orthorhombic ScAg2FeF7 (scandium silver iron fluoride) (Imma) by PBE+U => heat of formation -2.7 eV/atom
bcc aluminum, at 2 GPa by DFT-r2SCAN => average DOS within approximately ±0.2 eV of the Fermi level 0.379 states/eV per atom, mean Fermi velocity ⟨v_F⟩ 16.71 10⁵ m/s, elastic stiffness constant C11 68.28 GPa, elastic stiffness constant C12 105.4 GPa, elastic stiffness constant C44 64.32 GPa
hexagonal Ca-Ti-Co compound CaTiCo10 (P6/mmm) by DFT-PBE (remark: doubtful) => volume per atom 13 Å^3/atom
trigonal Sc2Ge2Te5 (P-3m1), +2.4% biaxial strain in the (0001) plane by GLLB-SC => calculated energy band gap 1.2 eV
cubic Mg-Ag-In compound MgAg2In (Fm-3m), -4.5% uniaxial strain along [111] by PBE+D3 (remark: doubtful: the k-mesh, or the interpolation on it, may be too coarse) => average DOS within approximately ±0.2 eV of the Fermi level 0.208 states/eV per atom, mean Fermi velocity ⟨v_F⟩ 13.84 10⁵ m/s
orthorhombic lithium manganese orthosilicate (Fmm2), +0.5% biaxial strain in the (100) plane by MACE-MPA-0 (machine-learned potential) => volume per atom 11 Å^3/atom [lab value: unstrained Li2MnSiO4 (Pmn21): volume 10.52 Å³/atom (295 K, diffraction)]
trigonal In2Ga3AuAs6 (indium gallium gold arsenide) (P3m1) by DFT-r2SCAN => average DOS within approximately ±0.4 eV of the Fermi level 0.240 states/eV per atom
MoW2N3 (P-62c), +2% biaxial strain in the (11-20) plane by DFT-PBEsol => lattice constant a 4.989 Å, c 5.835 Å, crystal density 13.58 g/cm^3, average distance from each atom to its closest neighbor 2.112 Å, min. N–1NN distance 2.105 Å, longest N–X distance (X = first-shell neighbor) 2.407 Å